Simulation summary

At the r²SCAN level, tetragonal Al7GeRe4 (P4mm, No. 99) shows a V/N of 14.3 Å3/atom.

Experiment gives PbSnO3 (Fd-3m) a volume of 15.39 Å³/atom (diffraction). According to r2SCAN+rVV10, rhombohedral lead metastannate (R-3, No. 148) has a V/N of 16.4 Å3/atom.

According to r²SCAN, CaInSn (P63mc) has a V/N of 29.7 Å3/atom.

According to r²SCAN, ScCu3Ga2 (P63/mmc) has a V/N of 14.4 Å3/atom.

At the r²SCAN level, MoSiC2 (P63mc) shows a V/N of 10.3 Å3/atom.

According to r2SCAN+rVV10, cubic copper tantalum telluride (P-43m, No. 215) has a V/N of 25.7 Å3/atom.

At the r²SCAN level, orthorhombic Au5Tb3Zn6 (Immm, No. 71) shows a V/N of 18.6 Å3/atom.

According to r²SCAN, Co3Ge (Pm-3m) has a V/N of 11.6 Å3/atom.

According to r²SCAN, orthorhombic ordered Hf0.5Zr0.5O2 (Cmmm, No. 65) has a V/N of 12.7 Å3/atom.

At the r²SCAN level, orthorhombic ordered Fe7Ga0.5Al0.5 (Cmmm, No. 65) shows a V/N of 11.9 Å3/atom.

According to PBEsol, orthorhombic FN2Nb2O (Cmmm, No. 65) has a V/N of 11.8 Å3/atom.

At the PBEsol level, cubic MgNi2Si (Fm-3m, No. 225) shows a V/N of 11.7 Å3/atom.

At the PBEsol level, orthorhombic ordered Hf0.5Ti1.5NbSb (Pmm2, No. 25) shows a V/N of 18.0 Å3/atom.

At the r²SCAN level, hexagonal ordered K0.5Li0.5C6 (P6/mmm, No. 191) shows a V/N of 10.2 Å3/atom.

At the r²SCAN level, Ag2InAlTe4 (I-4) shows a V/N of 32.4 Å3/atom.

At the r²SCAN level, Zr7I6Br8 (R3) shows a V/N of 29.6 Å3/atom.

According to rev-vdW-DF2, triclinic Bi5Sb3C6H12Te10Cl4 (P1, No. 1) has a V/N of 22.6 Å3/atom.

At the HSE06+D3 level, rhombohedral Ga2MgTe4 (R-3m, No. 166) shows a V/N of 29.1 Å3/atom.

At the r2SCAN+rVV10 level, InSb3O6 (P21/c) shows a V/N of 15.8 Å3/atom.

At the r2SCAN+U level, orthorhombic O6RbTeV (Ima2, No. 46) shows a V/N of 14.0 Å3/atom.

According to HSE06, rhombohedral FeMnO6Ti2 (R3, No. 146) has a V/N of 10.5 Å3/atom.

At the r²SCAN level, trigonal B6C6Li5 (P-31m, No. 162) shows a V/N of 8.0 Å3/atom.

According to r2SCAN+rVV10, tetragonal Cu3Po4Zn (I-42m, No. 121) has a V/N of 28.0 Å3/atom.

At the HSE06 level, orthorhombic In2O9RhVZn2 (C222_1, No. 20) shows a V/N of 11.3 Å3/atom.